formula; space group; system; lab value; theory; remark; result
2H-CuCrO2; -; biaxial ε_∥ = +0.75%, (0001) plane; -; DFT (PBEsol); -; magnetic moment per atom 0.8 μB/atom
ordered Ti2Sn0.5Si0.5C; P-6m2; +0.5% uniaxial strain parallel to [11-20]; -; MACE-MPA-0 (machine-learned potential); -; "E_strained − E_unstrained 0.255 meV atom⁻¹; uniaxial stress σ (positive in tension) 1.161 GPa"
CaSnSb2O8; Cmmm; -; -; MACE-MPA-0 (machine-learned potential); -; average volume per atom 13 A^3/atom
CaAgSb; Pnma; biaxial ε_∥ = +1.5%, (001) plane; unstrained CaAgSb (Pnma): volume = 24.75 Å³/atom (diffraction); DFT (PBEsol); -; average volume per atom 24 A^3/atom
cubic double perovskite Pb2ScNbO6; -; -; Pb2ScNbO6 (alloy, Pm-3m): band gap = 3.2 eV (optical absorption edge); HSE06 hybrid DFT; -; theoretical bandgap energy 3.7 eV
Zr3Ni4Si3Ge; Imm2; biaxial ε_∥ = -3%, (001) plane; -; AM05; -; average DOS within approximately ±0.4 eV of the Fermi level 0.402 states/eV per atom
YCuSi; P4/nmm; -; -; HSE12; -; average DOS within approximately ±0.2 eV of the Fermi level 0.204 states/eV per atom
L12 TiCo3; Pm-3m; +0.8% uniaxial strain along [111]; unstrained TiCo3 (Pm-3m): volume = 11.80 Å³/atom (diffraction); DFT (PBEsol); -; average volume per atom 11 A^3/atom
CuInGe2O6; R3; lattice fixed to that of CuInSi2O6; -; r2SCAN meta-GGA; -; "mean NN distance 1.863 angstrom; average Ge-site bond length (6 nearest neighbors) 1.858 angstrom"
pyrochlore Sc2Si2O7; Fd-3m; -; -; HSE06 hybrid DFT; -; theoretical bandgap energy 5.7 eV
Li3BiO4; P2/c; -; -; HSE06 hybrid DFT; -; m_e* 0.53 m_e
CoNi2Al3; P4/mmm; lattice fixed to that of CoNi2Ga3; -; OFR2; -; average DOS within approximately ±0.2 eV of the Fermi level 0.437 states/eV per atom
YPdHg; P-62m; -; -; PET-MAD-S 1.6 (machine-learned potential); -; "G_VRH 28.37 GPa; VRH Young's modulus 76.69 GPa; second-order elastic constant C11 127.8 GPa; second-order elastic constant C12 77.56 GPa; second-order elastic constant C13 70.67 GPa; second-order elastic constant C33 95.91 GPa"
C6HF2N3O6; C2; at a pressure of 1.5 GPa; -; PBEsol+D3(BJ); -; theoretical bandgap energy 2.6 eV
Sr2Pt3AuPb4; P-4m2; -; -; MN15-L; -; theoretical bandgap energy 0.0 eV
Au3Ag4In2; C2/m; -; -; DFT (PBEsol); -; Debye temperature from elastic wave velocities 185.4 K
zinc blende VS; -; -; -; TPSS; -; "average DOS within approximately ±0.2 eV of the Fermi level 0.415 states/eV per atom; average electron speed at the Fermi level 4.807 10⁵ m/s; spin polarization around the Fermi energy -22.83 %; largest atomic spin magnetic moment 1.909 μB"
Mo3Cu; Pm-3n; -; -; PBEsol+DMFT; -; "largest lasting magnetic moment of any d shell in the paramagnetic regime 0.129 μB; maximum short-time (τ = 0) d-shell moment 1.771 μB; mass enhancement m*/m 1.118"
MgSc3O; Cmcm; -; -; r2SCAN meta-GGA; -; "lattice parameter a 3.324 angstrom; lattice constant b 12.39 angstrom; c-axis lattice parameter 8.994 angstrom; volumetric mass density 3.141 g/cm³; mean NN distance 2.406 angstrom"
Cu3Co; Immm; -; -; r2SCAN meta-GGA; -; average volume per atom 12 A^3/atom
FePdSb; P4/nmm; 90° spiral magnetic order; -; r2SCAN meta-GGA; -; magnetic moment per atom 0.0 μB/atom
NiV2Se6; C2/m; -; -; rVV10; -; average volume per atom 21 A^3/atom
LaScAg2Cd2As4; P3m1; -; -; HSE06 hybrid DFT; -; "volumetric mass density 6.764 g/cm³; mean NN distance 2.744 angstrom; lattice parameter a 4.326 angstrom; c-axis lattice parameter 27.99 angstrom; average As-site bond length (7 nearest neighbors) 2.829 angstrom"
Mg2GaBiO6; R3; -; -; vdW-DF2; -; enthalpy of formation -2.1 eV/atom
Zn6S2Se3Te; Pm; -; -; DFT (PBEsol); -; m_e* 0.11 m_e
ordered W1.5Mo1.5Ni; P4mm; sheared by +1.5% between the [001] and [110] axes; -; r2SCAN meta-GGA; -; "average DOS within approximately ±0.2 eV of the Fermi level 0.766 states/eV per atom; E_strained − E_unstrained 1.477 meV atom⁻¹; stress in shear 2.200 GPa"
CaCdPH; R-3m; -; -; DFT (PBEsol); without LO-TO splitting; highest phonon wavenumber at q = 0 (without LO–TO splitting) 1182 cm⁻¹
CaTiSeO6; P-31c; -; -; LAK; doubtful: it includes the strain energy of another functional's geometry; enthalpy of formation -2.3 eV/atom
NiCo6Ag; P4/mmm; at a pressure of 9 GPa; -; r2SCAN meta-GGA; -; "average DOS within approximately ±0.2 eV of the Fermi level 0.739 states/eV per atom; spin polarization around the Fermi energy -66.10 %; largest atomic spin magnetic moment 1.986 μB"
CdTi2Mo; P4/mmm; -; -; PET-MAD-S 1.6 (machine-learned potential); -; enthalpy of formation -0.1 eV/atom
NaLi2Ba3SbBi2; Ima2; -; -; SevenNet-l3i5 (machine-learned potential); -; compression modulus 27 GPa
C4F6; R-3m; at a pressure of 6 GPa; -; rVV10; doubtful; orientationally averaged effective hole mass (harmonic average) 4.496 m_e